* TaCoNi2 [Fmmm]: r2SCAN meta-GGA theoretical band-gap energy 0.00 eV
* Mg3In2O6 [R3m, rhombohedral]: HSE06 hybrid DFT theoretical band-gap energy 2.86 eV
* La2InFeO6 [R-3, rhombohedral]: HSE06 hybrid DFT (remark: not the ground state) theoretical band-gap energy 3.37 eV
* BaSr3Cl4Br4 [I4mm, tetragonal]: r²SCAN+SOC theoretical band-gap energy 4.83 eV
* HfZr2Au [P4/mmm, tetragonal]: BLYP theoretical band-gap energy 0.00 eV
* PbSnO3 [R-3]: HSE06 hybrid DFT theoretical band-gap energy 4.32 eV [experiment: PbSnO3 (Fd-3m): band gap 2.8 eV (powder, UV-vis diffuse reflectance)]
* InGaAl2Sb2As2 [Cm]: HSE06 hybrid DFT theoretical band-gap energy 0.89 eV
* Cu2AlGaS4 [I-4, tetragonal]: WC theoretical band-gap energy 1.41 eV
* Sc2InAl2N5 [C2/m, monoclinic], +2% (001) biaxial strain, out-of-plane dimension fixed: HSE06 hybrid DFT theoretical band-gap energy 2.94 eV
* Na2MgZnSb2 [P-4m2, tetragonal]: DFT (PBEsol) theoretical band-gap energy 0.38 eV
* MgPd2Ag [C2/m, monoclinic]: DFT-LDA theoretical band-gap energy 0.00 eV
* Ga2AlSb3 [I-4m2]: r²SCAN0 theoretical band-gap energy 1.76 eV
* TiSi4C5 [I-4], +3.6% biaxial strain in the (001) plane: GFN1-xTB (tight binding) theoretical band-gap energy 1.06 eV
* Zn5Ag3Al4 [Cm, monoclinic]: HSE06 hybrid DFT theoretical band-gap energy 0.00 eV
* Ta3MoGeP3 [Amm2]: r²SCAN-L theoretical band-gap energy 0.00 eV
* W3Al5 [Pmmm], on the lattice of Nb3Al5: TPSS theoretical band-gap energy 0.00 eV